First-principles data

GdIrH2 (Cmcm) by r2SCAN => V/N 12.5 Å³ per atom
CsBF4 (P4/n) by r2SCAN => V/N 16.6 Å³ per atom; vs measured: CsBF4 (Pnma): volume = 18.12 Å³/atom (diffraction)
LaZnSbO (P4/nmm) by r2SCAN+rVV10 => V/N 21.1 Å³ per atom
RaBaAu (R3m) by r2SCAN => V/N 52.3 Å³ per atom
Os2AlSi (Pmma) by r2SCAN => V/N 13.0 Å³ per atom
HfZr2N4 (R-3m) by r2SCAN+rVV10 => V/N 12.1 Å³ per atom
calcium phosphorofluoridate (Cc) by r2SCAN => V/N 11.9 Å³ per atom
Rh2BeZn (P4/mmm) by r2SCAN => V/N 12.0 Å³ per atom